Calculated properties

- BaSrGe4Sb4 (No. 10): r2SCAN+rVV10 E_f -0.34 eV atom⁻¹
- monochlorosilane (No. 36), P = 4 GPa: rVV10 lowest zone-center optical phonon frequency (negative if imaginary) 72.95 cm-1
- zinc sulfide (No. 186): DFT-r2SCAN unit-cell edge length a 3.811 Å, unit-cell edge length c 49.80 Å, calculated density 4.134 g/cm3, average nearest-neighbor distance ⟨dNN⟩ 2.333 Å [expt.: a = 3.82, c = 50.08 Å (16-layer polytype, diffraction); ZnS (phase not stated): density = 4.09 g/cm³ (298 K, CVD)]
- Ba2MgZnAl (Cm): DFT-PBEsol volume 30.5 A^3/atom
- TiNi2P2 (I4/mmm), on the lattice of ScNi2P2: optPBE-vdW density of states N(E) averaged over approximately EF ± 0.2 eV 0.541 states/eV per atom
- 4H-gold (No. 194), input structure in space group P63/mmc: DFT-HSE06 computed energy band gap 0.00 eV [expt.: Au (Fm-3m): band gap = 0 eV (a metal, no gap)]
- Lu2Zn2AsSbO2 (P4mm): DFT-r2SCAN E_f -1.87 eV atom⁻¹
- dititanium nitride (No. 59): r2SCAN+SOC volume 12.5 A^3/atom [expt.: Ti2N (I41/amd): volume = 12.58 Å³/atom (diffraction)]
- CdY2SiO6 (R-3): G0W0+BSE n(589 nm) with excitonic effects 2.128
- Na2Pb2S3 (No. 12): DFT-PBEsol transverse wave speed cT in a polycrystalline solid 1.724 km s⁻¹, Debye temperature (elastic) 187.4 K
- Sr2CaMg3 (No. 123): DFT (LDA) (remark: doubtful: it includes the strain energy of another functional's geometry) E_f -0.06 eV atom⁻¹
- GaAl2BN4 (I-4), at 3 GPa: PBEsol on HSE06 bands with spin–orbit coupling isotropically averaged electron mobility μe at 300 K 588.7 cm2/V·s, basal-plane electron mobility at 300 K 662.0 cm2/V·s, μe,∥c (300 K) 442.2 cm2/V·s, direction-averaged hole drift mobility at 300 K 81.77 cm2/V·s, μh in the basal plane at 300 K 82.32 cm2/V·s
- RuAg3 (P-6m2): WC (remark: doubtful) total magnetic moment per atom 0.15 Bohr magnetons per atom
- Mg2Sc3TiC2Sn2 (No. 69): DFT-PBEsol density of states N(E) averaged over approximately EF ± 0.4 eV 0.357 states/eV per atom, isotropic shear modulus μ (Hill approximation) 83.80 GPa, isotropic Young's modulus in the Voigt–Reuss–Hill (VRH) scheme 198.4 GPa, Γ-point frequency of the computational cell's topmost phonon branch 600.3 cm-1, formation energy referenced to the P4/mmm phases of MgSc2CSn and MgTi2CSn 9.542 meV atom⁻¹, Poisson's ratio (Voigt–Reuss–Hill average) 0.184
- Cs4BeP2 (R-3m): DFT-PBEsol incompressibility 16 GPa
- Cd2Mg2SeTe3 (No. 160): DFT-r2SCAN (remark: without LO-TO splitting) highest optical phonon frequency at Γ 276 cm-1
- V2In (No. 139): PET-OMat-S (machine-learned potential) E_f 0.05 eV atom⁻¹
- Sc2SbTe (No. 123): WC (remark: without LO-TO splitting) highest optical phonon frequency at Γ 214 cm-1
- CuAgCdSnSTe3 (No. 1): rev-vdW-DF2 (remark: doubtful: it includes the strain energy of another functional's geometry) formation energy referenced to the Cm phases of Ag2CdSnSTe3 and Cu2CdSnSTe3 -2.763 meV atom⁻¹
- Sr2CN2ClBr (Cm): DFT-PBEsol isotropic shear modulus μ (Hill approximation) 16.55 GPa, isotropic Young's modulus in the Voigt–Reuss–Hill (VRH) scheme 44.08 GPa, Poisson's ratio (Voigt–Reuss–Hill average) 0.331, polycrystalline P-wave velocity 4.242 km s⁻¹, transverse wave speed cT in a polycrystalline solid 2.130 km s⁻¹
- Sc2GeS (No. 166), lattice fixed to that of Sc2SiS: DFT-PBEsol density of states N(E) averaged over approximately EF ± 0.2 eV 0.357 states/eV per atom, average band velocity magnitude at EF 4.006 10⁵ m/s
- Pt3AuAl8 (No. 221): DFT-HSE06 (remark: without LO-TO splitting) highest optical phonon frequency at Γ 324 cm-1
- Li2CoSnS4 (No. 121): r2SCAN+rVV10 total magnetic moment per atom 0.38 Bohr magnetons per atom
- TaPd2Pt (No. 123): DFT (LDA) E_f -0.45 eV atom⁻¹